First-principles data

CuIrNiBa (R3m) | r2SCAN meta-GGA | field gradient Vzz (Ir) 8.85 ×10²¹ V/m² | field gradient's asymmetry (Ir) 0.00 | quadrupole coupling size (Ir) 175 MHz | highest NQR line (Ir) 87.3 MHz
amorphous La0.4O0.6, Ni interstitial | HSE06 hybrid DFT (remark: this method failed its lab check; a learned potential made the glass; the carrier often lies away from the defect) | standard deviation over sites of the transition level above valence band (+4/+3) 0.41 eV | standard deviation over sites of the transition level above valence band (+4/+2) 0.16 eV
SrMg2Au2 (I4/mmm) | r2SCAN meta-GGA | field gradient Vzz (Au) -17.0 ×10²¹ V/m²
RuLa5 (C2/m), Ru-99 Moessbauer spectrometry | r2SCAN meta-GGA | field gradient Vzz (Ru) -17.6 ×10²¹ V/m² | field gradient's asymmetry (Ru) 0.18
sulvanite-type copper tantalum selenide (P-43m) | GW (G0W0@r2SCAN) | calculated band gap 2.65 eV; vs experimental value: band gap = 2.43 eV (powder, optical absorption)
NaFeF4 (P21/c) | r2SCAN + spin-orbit coupling | magnetic anisotropy constant 0.0088 MJ/m³ | magnetic anisotropy energy 0.0042 meV per magnetic atom
Ca3CoIrO6 (C2/c), 193Ir Mössbauer spectrum | r2SCAN meta-GGA | quadrupole splitting (Ir) 4.23 mm/s | field gradient Vzz (Ir) 25.6 ×10²¹ V/m² | field gradient's asymmetry (Ir) 0.67
Pd3S(001)/Ag2BaSnS4(100) stack | r2SCAN+rVV10 (remark: this method failed a lab check: work of separation) | work of separation 1.04 J/m²
sodium gallate (NaGaO2) (Pna21), Cl at the O position, Wyckoff 4a (0.11, 0.16, 0.44), at the chemical potential limit that most favors the defect | r2SCAN with HSE06 band edges | formation energy with Fermi level in mid gap 0.78 eV
Cd5TeS4 (I-4m2) | HSE06 + spin-orbit coupling | undoped Seebeck coefficient (600 K) -635 μV/K
Cs2Tl2Se3 (C2/m) | r2SCAN+rVV10 shifted to the HSE06 gap | refractive index at 589 nm 2.04
Ge4Te3Se (R3m), vacancy on the Se sublattice | HSE06 hybrid DFT | transition level above valence band (+2/0) 0.10 eV | transition level below conduction band (+2/0) 0.39 eV
Au2IrCoLa6 (P21/c) | r2SCAN meta-GGA | field gradient Vzz (Ir) -11.6 ×10²¹ V/m² | field gradient's asymmetry (Ir) 0.66
GaInBa6 (I4/mmm) | r2SCAN meta-GGA | quadrupole coupling size (Ga) 12.4 MHz | highest NQR line (Ga) 6.19 MHz
NiLa2N3 (Immm) | r2SCAN + spin-orbit coupling | orbital moments (spins along a, Ni) 0.013 μB
MnCeNa2Cl8 (P2/m) | r2SCAN + spin-orbit coupling | magnetic anisotropy constant 0.11 MJ/m³ | magnetic anisotropy energy 0.21 meV per magnetic atom
AuAgH2F8 (C2/m) | r2SCAN+rVV10 | field gradient Vzz (Au) 2.13 ×10²¹ V/m² | field gradient's asymmetry (Au) 0.44 | quadrupole coupling size (Au) 28.2 MHz | highest NQR line (Au) 14.6 MHz
CrP5O15 (P21/m) | r2SCAN+U+rVV10 shifted to the HSE06 gap | refractive index at long wavelengths 1.92 | refractive index at 589 nm 1.21
SnAu4Mn (P4/mmm) | r2SCAN + spin-orbit coupling | magnetic anisotropy constant -0.20 MJ/m³ | magnetic anisotropy energy -0.14 meV per magnetic atom
IrSr2O5 (Pnma) | r2SCAN + spin-orbit coupling | magnetic anisotropy constant 1.18 MJ/m³ | magnetic anisotropy energy 0.79 meV per magnetic atom
Mo4O11 (Cc) | HSE06 hybrid DFT | calculated least direct gap 0.49 eV
Ta3Mn4Ga (P4/mmm) | r2SCAN + spin-orbit coupling | magnetic anisotropy constant -4.53 MJ/m³ | magnetic anisotropy energy -1.6 meV per magnetic atom
TaLi2O3 (Immm) | r2SCAN meta-GGA | daylight through a 10 nm film 86 %
Zn3AuNi2 (P4/mmm), Au-197 Moessbauer spectrometry | r2SCAN meta-GGA | quadrupole splitting (Au) 1.57 mm/s | field gradient Vzz (Au) 14.8 ×10²¹ V/m² | field gradient's asymmetry (Au) 0.00
Cu5Pt2 (C2/c) | r2SCAN meta-GGA | field gradient Vzz (Pt) 4.95 ×10²¹ V/m² | field gradient's asymmetry (Pt) 0.92
germanium(IV) sulfide (GeS2) (I-42d), Ho at the Ge position | r2SCAN with HSE06 band edges (remark: 4f levels left out) | transition level above valence band (0/-1) 0.88 eV | transition level below conduction band (0/-1) 2.82 eV
HgLa2I6 (P-31m) | r2SCAN+rVV10 | field gradient Vzz (Hg) 0.30 ×10²¹ V/m² | field gradient's asymmetry (Hg) 0.00
monoclinic wolframite scandium niobate, Sc on the Nb site, at the chemical potential limit most favorable to the defect | r2SCAN with HSE06 band edges (remark: further charges may be stable) | formation energy with Fermi level in mid gap 1.04 eV
Cd5OS4 (I-4m2) | HSE06 + spin-orbit coupling | undoped Seebeck coefficient with scattering by density of states (900 K) -941 μV/K
C10H6N2O4 (P-1), S at the O position, 2i site at (0.29, 0.43, 0.92), in equilibrium with the host's decomposition products | r2SCAN+rVV10 with HSE06 band edges | formation energy with Fermi level at valence band top (charge +1) 0.12 eV | formation energy with Fermi level at valence band top (charge 0) -0.09 eV
IrCoY4 (C2/c), Ir-193 Moessbauer spectrometry | r2SCAN meta-GGA | quadrupole splitting (Ir) 2.25 mm/s | field gradient Vzz (Ir) 14.3 ×10²¹ V/m² | field gradient's asymmetry (Ir) 0.33
NiPt2Au (R-3m) | r2SCAN meta-GGA | field gradient Vzz (Au) 5.02 ×10²¹ V/m² | field gradient's asymmetry (Au) 0.00 | quadrupole coupling size (Au) 66.3 MHz | highest NQR line (Au) 33.2 MHz